Simulation summary

InGaSeTe in P3m1 was studied in optB88-vdW, where its atomic volume equals 32 Å^3/atom.
BaPtP in No. 187 was studied in DFT-LDA, where its atomic volume equals 23 Å^3/atom.
Ag$_3$Co in No. 139 was studied in PET-OMat-S (machine-learned potential) (remark: not the ground state), where its atomic volume equals 16 Å^3/atom.
Within r2SCAN meta-GGA, ScAl$_2$N$_3$ in No. 156 (at p = 4 GPa) is found to have an atomic volume of 11 Å^3/atom.
Within DFT-LDA, ZrSSe in No. 156 is found to have an atomic volume of 22 Å^3/atom.
Within DFT (PBEsol), LaRhGe in No. 129 is found to have an atomic volume of 21 Å^3/atom.
HfMoSi$_4$C$_6$ in No. 25 was studied in DFT (PBEsol), where its atomic volume equals 12 Å^3/atom.
Within DFT (PBEsol), Pd$_4$Ag in No. 12 (remark: doubtful: it relaxed to a cell whose proportions differ from the given one's by over 8%) is found to have an atomic volume of 15 Å^3/atom.
Within optB88-vdW, Cs$_3$TlF$_4$ in No. 160 (+2% (0001) biaxial strain) is found to have an atomic volume of 25 Å^3/atom.
YAu$_2$Ge$_2$ in No. 139 (at p = 6 GPa) was studied in TM, where its atomic volume equals 18 Å^3/atom.
Y2AgSn in Amm2 was studied in DFT (PBEsol), where its atomic volume equals 26 Å^3/atom.
Within PET-OMAD-S+D3(BJ) (machine-learned potential), C$_2$HgN$_2$S$_2$ in No. 12 (at p = 1 GPa) is found to have an atomic volume of 17 Å^3/atom. When C2HgN2S2 (C2/m) at ambient pressure is measured, the volume is 20.12 Å³/atom (diffraction).